Computed values

Q: What does PET-OMAD-S (machine-learned potential) give for monoclinic magnesium cadmium zinc telluride MgCdZn2Te4 (Cm) ((001) biaxial strain, ε∥ = +1.5%, ε⊥ = 0)?
A: The strain energy per atom is 3.911 meV/atom and the mean in-plane normal stress in the tension-positive convention is 1.320 GPa.

Q: What does PBE+U give for orthorhombic bismuth manganese oxide Bi2Mn4O9 (Pbam)?
A: The net magnetization is 1.1 μB/atom.

Q: What does revPBE give for alpha-quartz SiO2 (P3221) (-3% biaxial strain in the (0001) plane, other dimensions held)?
A: The min. optical phonon freq. at Γ (imag. as negative) is 119.4 cm^-1.

Task: estimate the GFN1-xTB (tight binding) result for monoclinic SnSi4C2Ge3 (Cm) (uniaxial ε_[001] = +2%, ε⊥ = 0).
Answer: D(E) averaged from about 0.2 eV below to about 0.2 eV above EF 0.163 states/eV per atom, strain energy per atom 4.647 meV/atom and uniaxial stress (tension positive) 4.118 GPa

Q: What does GW (G0W0@LDA) give for wurtzite AlAs (P63mc) (under biaxial strain of -1.5% in the (0001) plane)?
A: The theoretical direct band gap is 2.597 eV.
When unstrained AlAs (cubic, F-43m) is measured, the smallest direct gap is 2.95 eV.

Task: estimate the SevenNet-l3i5 (machine-learned potential) result for orthorhombic Zn7S3Se2Te2 (Imm2).
Answer: min. optical phonon freq. at Γ (imag. as negative) 33.67 cm^-1

Task: estimate the PET-OMAD-S (machine-learned potential) result for TaVO5 (Cm) (+4.5% uniaxial strain along [100], other dimensions held).
Answer: strain energy per atom 21.39 meV/atom and uniaxial stress (tension positive) 11.40 GPa

Q: What does DFT (PBEsol) give for tetragonal Fe-Pt-Ni compound FePtNi6 (P4/mmm)?
A: The D(E) averaged from about 0.2 eV below to about 0.2 eV above EF is 1.252 states/eV per atom, the spin polarization near the Fermi level is -62.44 % and the maximum local spin moment is 2.796 μB.

Task: estimate the SCAN result for beta-Si3N4.
Answer: mean atomic volume 10 Å³ per atom
As measured, it has a volume of 10.39 Å³/atom (200 K, diffraction).

Q: What does r2SCAN+SOC give for an atomically thin sheet of VWS2Se2 (uniaxial strain εyy = +4%, y in-plane and ⊥ shortest lattice vector)?
A: The D(E) averaged from about 0.2 eV below to about 0.2 eV above EF is 0.491 states/eV per atom.

Q: What does PET-OMat-S (machine-learned potential) give for rhombohedral Ag-Au-Sn compound Ag3Au3Sn2 (R3m)?
A: The ΔHf is 0.0 eV atom⁻¹.

Q: What does DFT (PBEsol) give for hexagonal chromium selenide CrSe (P63mc)?
A: The D(E) averaged from about 0.2 eV below to about 0.2 eV above EF is 0.676 states/eV per atom, the avg. Fermi velocity vF is 3.168 10⁵ m/s, the spin polarization near the Fermi level is 99.99 %, the maximum local spin moment is 3.726 μB and the energy per atom referenced to the NiAs-type structure is 221.8 meV/atom.
Measurements on CrSe (P63/mmc) find an ordered moment of 2.9 μB (powder, for Cr, in the basal plane, neutron diffraction).

Task: estimate the bond-order (force field) result for orthorhombic Cd3SeTe2 (C222) (under biaxial strain of -1.5% in the (100) plane) (remark: doubtful: it relaxed to a cell whose proportions differ from the given one's by over 8%).
Answer: strain energy per atom 3.654 meV/atom and mean in-plane normal stress in the tension-positive convention -1.412 GPa

Q: What does GFN1-xTB (tight binding) give for tetragonal indium aluminum phosphide InAlP2 (P-4m2)?
A: The mean atomic volume is 24 Å³ per atom.

Q: What does r2SCAN meta-GGA give for Ruddlesden–Popper Sr3Ir2O7 (Ccce) (+1% uniaxial deformation along [100]) (remark: doubtful)?
A: The D(E) averaged from about 0.4 eV below to about 0.4 eV above EF is 0.514 states/eV per atom.

Task: estimate the PET-OMAD-S (machine-learned potential) result for monoclinic Al8P7As (Cm) ((010) biaxial strain, ε∥ = +2%, ε⊥ = 0).
Answer: strain energy per atom 8.849 meV/atom and mean in-plane normal stress in the tension-positive convention 3.212 GPa

Task: estimate the r2SCAN meta-GGA result for monoclinic CdMnSeTe (Cm) (uniaxial ε_[100] = +1.5%, ε⊥ = 0).
Answer: net magnetization 0.0 μB/atom

Task: estimate the DFT-LDA result for trigonal Ga4Te2SeS (P3m1).
Answer: bulk modulus 31 GPa

Task: estimate the DFT-LDA result for NiCu (P-6m2) (-2% biaxial strain in the (0001) plane) (remark: doubtful).
Answer: D(E) averaged from about 0.2 eV below to about 0.2 eV above EF 1.172 states/eV per atom

Q: What does GFN1-xTB (tight binding) give for trigonal NbSi5C3Ge3 (P3m1) (under biaxial strain of +3.6% in the (0001) plane)?
A: The theoretical Eg is 0.0 eV.

Task: estimate the AM05 result for orthorhombic hafnium tin oxide HfSnO4 (Cmmm) (under biaxial strain of +0.8% in the (100) plane).
Answer: mean atomic volume 13 Å³ per atom

Task: estimate the r2SCAN meta-GGA result for orthorhombic cesium tantalum niobium oxide Cs2TaNbO6 (Pmm2) (under biaxial strain of -2.4% in the (001) plane).
Answer: unit cell dimension a 3.740 Å, b-axis length 7.483 Å, c lattice constant 6.367 Å, crystallographic density Dx 5.924 g/cm³, mean NN distance 2.107 Å and d_min(Nb–first shell) 1.789 Å

Task: estimate the DFT (PBEsol) result for monoclinic Al3PAs2 (Cm) (remark: doubtful).
Answer: me* 0.31 m0

Task: estimate the DFT (PBEsol) result for β-Ge3N4 (P63/m).
Answer: theoretical Eg 1.7 eV